compound, symmetry, system, functional, remark, result, lab value
K3Cu3P2 (potassium copper phosphide), No. 166, -, DFT (r2SCAN), -, pressure shift rate of the highest-frequency vibrational mode 8.2 cm-1/GPa; Grüneisen constant of the highest-frequency vibration 0.65; minimum mode Grüneisen parameter for frequencies at or above 50 cm-1 0.37; K_0 29 GPa, -
Au2K2P2Se6, No. 12, -, HSE06 + spin-orbit coupling, -, thermopower of the undoped material at 900 K assuming DOS-proportional scattering -898 μV K⁻¹, -
InSbSe4, No. 10, -, r²SCAN + spin-orbit coupling, "The undoped crystal's own electrons and holes change the coefficient by 10 μV/K or more up to 10²⁰ per cm³ at 300 K, up to 10²¹ at 600 K and up to 10²¹ at 900 K, and the second set's often at heavier doping and lower temperature too. Those values, of which some even have their sign reversed, hang on the overlap, and on giving electrons and holes the same relaxation time. r2SCAN can close a real gap. HSE06 gives these bands a gap of 0.11 eV", undoped Seebeck coefficient along the best-conducting direction at 300 K 52 μV K⁻¹; undoped Seebeck coefficient along the best-conducting direction at 600 K 62 μV K⁻¹; undoped Seebeck coefficient along the best-conducting direction at 900 K 42 μV K⁻¹; intrinsic Seebeck coefficient along the second most conductive axis at 300 K -41 μV K⁻¹; intrinsic Seebeck coefficient along the second most conductive axis at 600 K -59 μV K⁻¹; intrinsic Seebeck coefficient along the second most conductive axis at 900 K -67 μV K⁻¹, -
magnesium orthosilicate (Mg2SiO4), No. 36, electrons, r²SCAN + spin-orbit coupling, -, Seebeck coefficient at 300 K and a carrier concentration of 1e+18 cm⁻³ -373 μV K⁻¹; Seebeck coefficient at 300 K and a carrier concentration of 1e+19 cm⁻³ -185 μV K⁻¹; Seebeck coefficient at 300 K and a carrier concentration of 1e+20 cm⁻³ -54 μV K⁻¹, -
HfCuGe2 (hafnium copper germanide), No. 129, -, DFT (r2SCAN), -, electrical resistivity at 300 K 21 uOhm cm, -
MgAl4S7 (magnesium aluminum sulfide), No. 31, -, DFT (r2SCAN), -, Kurtz–Perry effective second-harmonic generation coefficient d_KP 3.26 pm/V; maximum SHG coefficient d for parallel pump and harmonic polarizations 5.30 pm/V; Miller's ratio 0.111 pm/V, -
Sr2TaMoO6 (strontium tantalum molybdenum oxide), No. 87, -, r²SCAN+U, -, ΔH_f -3.1 eV/atom, -
rubidium 2-thiobarbiturate (RbC4O2N2H3S), No. 12, evaluated at temperature T = 300 K, DFT (r2SCAN), -, frequency below which phonons contribute 50% of κ_L in 100 nm grains 64 1/cm; frequency below which phonons contribute 90% of κ_L in 100 nm grains 485 1/cm, -
AsCuGeS, No. 160, -, DFT (r2SCAN), -, average phonon frequency of the Cu atoms 124 1/cm; average phonon frequency of the Ge atoms 192 1/cm; average phonon frequency of the As atoms 180 1/cm; average phonon frequency of the S atoms 271 1/cm, -
B3Ba4N6Na, No. 229, evaluated at temperature T = 300 K, DFT (r2SCAN), -, median mean free path of heat-carrying phonons 11 nm; median group velocity of heat-carrying phonons 2.1 km s⁻¹; median lifetime of heat-carrying phonons 4.9 ps, -
B1 rubidium fluoride, -, -, DFT (r2SCAN), -, computed band gap 6.4 eV, optical gap 9.5 eV (lowest absorption peak)
GeIn2S4, No. 62, holes, HSE06 + spin-orbit coupling, -, Seebeck coefficient at 300 K and a carrier concentration of 1e+18 cm⁻³ 496 μV K⁻¹; Seebeck coefficient at 300 K and a carrier concentration of 1e+19 cm⁻³ 302 μV K⁻¹; Seebeck coefficient at 300 K and a carrier concentration of 1e+20 cm⁻³ 141 μV K⁻¹; Seebeck coefficient at 300 K and a carrier concentration of 1e+21 cm⁻³ 32 μV K⁻¹, -
ordered LiTa0.5Nb0.5O3, No. 146, holes, r²SCAN + spin-orbit coupling, -, largest ratio of power factor to scattering time at 300 K 21 ×10¹⁰ W/(m K² s); largest ratio of power factor to scattering time at 600 K 33 ×10¹⁰ W/(m K² s); largest ratio of power factor to scattering time at 900 K 37 ×10¹⁰ W/(m K² s), -
GeTe4Zr, No. 36, -, r²SCAN+rVV10, -, one-dimensional r.m.s. amplitude of vibration of zirconium atoms at 298 K 0.091 Å; one-dimensional r.m.s. amplitude of vibration of germanium atoms at 298 K 0.103 Å; one-dimensional r.m.s. amplitude of vibration of tellurium atoms at 298 K 0.107 Å, -
B2C2Er, No. 127, -, r²SCAN + spin-orbit coupling, "The undoped crystal's own electrons and holes change the coefficient by 10 μV/K or more up to 10²¹ per cm³ at 300 K, up to 10²¹ at 600 K and up to 10²¹ at 900 K, and the second set's often at heavier doping and lower temperature too. Those values, of which some even have their sign reversed, hang on the overlap, and on giving electrons and holes the same relaxation time. r2SCAN can close a real gap. In the DFT code and without spin-orbit coupling, HSE06 gives these bands no gap", Seebeck coefficient along a at zero doping and T = 300 K -2 μV K⁻¹; Seebeck coefficient along a at zero doping and T = 600 K -3 μV K⁻¹; Seebeck coefficient along a at zero doping and T = 900 K -5 μV K⁻¹; intrinsic Seebeck coefficient along the c axis at 300 K -14 μV K⁻¹; intrinsic Seebeck coefficient along the c axis at 600 K -24 μV K⁻¹; intrinsic Seebeck coefficient along the c axis at 900 K -30 μV K⁻¹, -
MgNiPt2O6 (magnesium nickel platinum oxide), No. 65, -, r²SCAN+U, -, "high-frequency edge of the phonon DOS 759 1/cm; ω_LO,max at Γ 757 1/cm; mean phonon frequency 417 1/cm; first-moment Debye temperature 800 K; largest phonon DOS gap 0 1/cm; ZPE 77.6 meV/atom", -